AgCuAu2Sn2 in Immm by PW91 (remark: doubtful: it includes the strain energy of another functional's geometry) => ΔH_f -0.03 eV/atom
magnesium metavanadate in C2/m, No. 12 by r2SCAN => ΔH_f -2.66 eV/atom; vs observed: formation enthalpy -2200 kJ/mol (298 K, Kubaschewski's thermochemical tables)